Simulation summary

At the hybrid DFT (HSE06) level, monoclinic ordered In0.8Al0.2Sb (Cm) shows a volume of 33.8 Å³ per atom.
At the DFT (PBEsol) level, monoclinic Sr2Cu2SnSe5 (C2/m) shows a volume of 23.0 Å³ per atom.
At the DFT (r2SCAN) level, rhombohedral RuCo3Ag (R3m) (pressure: 2 GPa) shows a volume of 12.8 Å³ per atom.
According to WC, tetragonal CoNi2Hg (P4/mmm) has a volume of 12.8 Å³ per atom.
According to SevenNet-0 (machine-learned potential), tetragonal SrNi2Sn2 (I4/mmm) has a volume of 21.8 Å³ per atom.
According to rVV10, monoclinic C10H4F3NO2S (P2_1/c) (pressure: 4 GPa) has a volume of 9.3 Å³ per atom. In the lab, C10H4F3NO2S (P21/c) at ambient pressure shows a volume of 11.35 Å³/atom (120 K, diffraction).
At the DFT (PBEsol) level, monoclinic Mo2As3 (C2/m) (uniaxial strain ε = +2% along [001]) shows a volume of 17.1 Å³ per atom.
According to DFT (PBEsol), triclinic ZnGaAlSe2TeS (P1) has a volume of 24.4 Å³ per atom.